Formula  Space group  System  Functional  Remark  Result  experiment
NbW2MoS5Te3  Pm, #6  -2% biaxial strain in the (001) plane  rev-vdW-DF2  -  calculated energy gap 0.00 eV  -
Sr2RuMnO6  I4/m, #87  -  PBE+U  -  magnetization M 0.13 μ_B/atom  -
TaSi3C2Ge2  Pm, #6  at 20 GPa  GGA-PBEsol  -  volume per atom 11.9 A^3/atom  -
Ni4GeSi3  Pm  -  optB86b-vdW  doubtful: it includes the strain energy of another functional's geometry  formation energy per atom -0.45 eV atom⁻¹  -
CaZnCl4  P2/m, #10  -  PBE+D3(BJ)  -  average electron effective mass 0.46 m₀  -
Zn4GeSiO8  I-4, #82  +2.4% shear strain between [001] and [100]  DFT-LDA  -  average electron effective mass 0.30 m₀  -
cubic LaAlO3  -  +1% uniaxial strain along [001]  GGA-PBE  -  volume per atom 11.1 A^3/atom  unstrained LaAlO3 (Pm-3m): volume = 11.11 Å³/atom (diffraction)
Ga2AsBi  P-4m2  at 1 GPa  GGA-PBEsol  -  D(E) averaged from about 0.2 eV below to about 0.2 eV above E_F 0.407 states/eV per atom; mean magnitude of the group velocity on the Fermi surface 10.23 10⁵ m/s  -
C1b MnPtSn  -  at 12 GPa  GGA-PBEsol  -  D(E) averaged from about 0.2 eV below to about 0.2 eV above E_F 0.527 states/eV per atom; mean magnitude of the group velocity on the Fermi surface 5.113 10⁵ m/s; spin polarization near the Fermi level -2.90 %; largest local spin magnetic moment μ_spin 3.316 Bohr magnetons  MnPtSn (cubic half-Heusler, F-43m) at ambient pressure: ordered moment = 3.52 μB (for Mn, 2 K, powder neutron diffraction)
MnCoSi  Pnma  -  GGA-PBEsol  doubtful  volume per atom 11.6 A^3/atom  volume = 12.27 Å³/atom (diffraction)
Hg2Cd5S6Te  R3m  -  Stillinger-Weber (force field)  -  shear modulus (VRH average) 31.68 GPa; E_VRH 81.05 GPa; stiffness matrix element C11 107.3 GPa; stiffness matrix element C12 40.28 GPa; stiffness matrix element C13 36.65 GPa; stiffness matrix element C33 109.1 GPa  -
o-LiMnO2  -  +1.5% biaxial strain in the (010) plane, other dimensions held  PET-OMat-S+D3(BJ) (machine-learned potential)  -  strain energy 4.141 meV per atom; average in-plane stress (tensile positive) 4.547 GPa  -